Calculated properties

With r²SCAN, we obtain for CsLiCu2Br6 (I-4m2) (external pressure of 1.5 GPa) a lattice constant a of 7.158 Å, a lattice constant c of 10.45 Å, a density of 4.629 g/cm³ and a mean distance to the nearest neighbour of 2.634 Å.
Calculations on Cd2SeTe (P3m1) (+1.5% isotropic strain within the (0001) plane) with GGA-PBE yield an energy relative to the unstrained cell of 2.746 meV/atom and a mean in-plane stress, positive in tension of 1.001 GPa.
With r²SCAN, we obtain for GeS (F-43m) (remark: doubtful: it includes the strain energy of another functional's geometry) an energy relative to the rocksalt structure of 314.6 meV/atom.
Calculations on HfNiSi (F-43m) (at 16 GPa) with MACE-MPA-0 (machine-learned potential) yield a volume of 15 Å³ per atom.
With GGA-PBE, we obtain for a 2D sheet of SnSe an ionization potential of 4.4 eV.
Calculations on rhombohedral GeTe with GGA-PBE yield a shear modulus (Hill average) of 22.71 GPa, a Young's modulus (Hill average) of 54.96 GPa, an elastic constant C11 of 86.00 GPa, an elastic constant C12 of 17.93 GPa and an elastic constant C13 of 17.58 GPa. Experiment gives it a shear modulus of 20 GPa (resonant ultrasound spectroscopy at room temperature) and a Young's modulus of 50.9 GPa (resonant ultrasound spectroscopy at room temperature).
Calculations on InSnTe2 (P4/mmm) (+1% biaxial strain parallel to (001), zero out-of-plane strain) with MACE-MPA-0 (machine-learned potential) (remark: without LO-TO splitting) yield a top optical phonon of 79 cm⁻¹.
Calculations on BaAl4 (I4/mmm) (external pressure of 2 GPa) with optB86b-vdW yield a calculated band gap of 0.0 eV.